Computed values

At the AM05 level, Ag4S5O in C2 (remark: doubtful: it includes the strain energy of another functional's geometry) shows a ΔE_mix vs. Fdd2 Ag2O3 and Fdd2 Ag2S3 of 18.34 meV per atom.
When BaCO3 (Pnma) at ambient pressure is measured, the highest zone-centre phonon is 1520 cm⁻¹ (unpolarised Raman). At the r2SCAN meta-GGA level, monoclinic BaCO3 (at a pressure of 12 GPa) (remark: without LO-TO splitting) shows an ω_max(Γ) of 1494 cm⁻¹.
According to B1WC, CsTiO6Cl in P312 (+2.4% biaxial strain in the (0001) plane) has a calculated E_g^dir of 2.700 eV.
According to AM05+SOC, L12 CrNi3 in Pm-3m (-1% [001] uniaxial strain) has a magnetization M of 0.5 μ_B/atom.